{"formula": "Sn2GeSi", "sg": "No. 160", "case": "(11-20) slab, 4.3 Å thick hydrogen-passivated film", "xc": "RPBE", "electron affinity [eV]": 3.1}
{"formula": "InScZnO4", "sg": "No. 160", "case": "neutral In-on-Zn antisite defect, simulation box of 49 atoms", "xc": "DFT (PBEsol)", "mean outward shift of the defect site's first shell of neighbours [Å]": 0.083, "largest shift of a host atom [Å]": 0.135}
{"formula": "zinc-blende gallium phosphide", "sg": "No. 216", "case": "neutral Ga vacancy, simulation box of 32 atoms", "xc": "r²SCAN+D3(BJ)-ATM", "remark": "doubtful: the moment doesn't fit the electron count, so bands are partly filled on this k-mesh", "net spin moment of the cell [μB]": 1.889, "largest spin moment on one atom [μB]": 0.201}
{"formula": "TiB", "sg": "Pnma", "case": "(001) surface, 6.8 Å film", "xc": "DFT-LDA", "remark": "doubtful: it includes the strain energy of another functional's geometry", "surface energy [J/m2]": 3.7}
{"formula": "GaAlO3", "sg": "No. 161", "lab value": "GaAlO3 (alloy, R-3c): band gap = 6.45 eV (film, XPS energy-loss onset)", "xc": "DFT (PBE)", "calculated smallest direct gap [eV]": 3.970}
{"formula": "Cd5S2Se2Te", "sg": "Imm2", "case": "(100) surface, 6.4 Å film", "xc": "r2SCAN meta-GGA", "remark": "doubtful: it includes the strain energy of another functional's geometry", "surface energy [J/m2]": 0.4}
{"formula": "α-Sn", "sg": "Fd-3m", "xc": "PET-OMAD-S (machine-learned potential)", "highest zone-centre vibration of the computed cell [cm⁻¹]": 183.2}
{"formula": "Ge2SSe", "sg": "No. 8", "case": "(010) slab, 3.8 Å slab", "lab value": "bulk Ge2SSe (alloy, Pnma): smallest direct gap = 1.38 eV (polarised absorption and photoreflectance)", "xc": "DFT (PBEsol)", "calculated smallest direct gap [eV]": 1.431}
{"formula": "petříčekite (copper diselenide)", "case": "(100) slab, 12.4 Å slab", "xc": "DFT (PBEsol)", "mean distance to the nearest neighbour [Å]": 2.386, "distance between the film's outermost nuclei [Å]": 11.81, "shortest distance between two atoms [Å]": 2.355}
{"formula": "EuTe", "sg": "Fm-3m", "case": "(001) surface, 9.6 Å film", "xc": "revPBE", "remark": "doubtful: it includes the strain energy of another functional's geometry", "surface energy [J/m2]": 0.2}
{"formula": "TiO2 (titanium dioxide)", "case": "(100)-oriented film, thickness of about 9 Å, with substitution of the outermost O by S", "xc": "DFT (PBE)", "mean distance to the nearest neighbour [Å]": 1.971, "height between the outermost atoms [Å]": 10.03, "distance from a replaced site to the nearest atom of the rest of the film [Å]": 2.310}
{"formula": "Al3As2Sb", "sg": "No. 44", "case": "(010) slab, 6.2 Å slab", "xc": "DFT (PBEsol)", "calculated band gap [eV]": 0.0}
{"formula": "PbSiGe2", "sg": "No. 160", "case": "neutral Pb-on-Si antisite defect, vs. pure elements, 28 atoms/cell", "xc": "revPBE", "remark": "doubtful: it includes the strain energy of another functional's geometry", "formation energy [eV]": 0.7}
{"formula": "V12FeCoNi2", "sg": "No. 202", "xc": "LAK", "density of states within about 0.4 eV of the Fermi level [states/eV per atom]": 0.867}
{"formula": "AuCoAs2", "sg": "No. 164", "case": "neutral Au-on-Co antisite defect, vs. pure elements, 36 atoms/cell", "xc": "rSCAN", "remark": "doubtful: it includes the strain energy of another functional's geometry", "formation energy [eV]": 1.0}
{"formula": "Sn2SiGeSe8", "case": "free-standing 2D crystal", "xc": "DFT (PBE)", "mean distance to the nearest neighbour [Å]": 2.568, "height between the outermost atoms [Å]": 3.140, "lattice constant a [Å]": 7.443, "lattice constant b [Å]": 12.93, "mean distance from Ge to its 6 nearest neighbours [Å]": 2.623, "mean distance from Si to its 6 nearest neighbours [Å]": 2.524}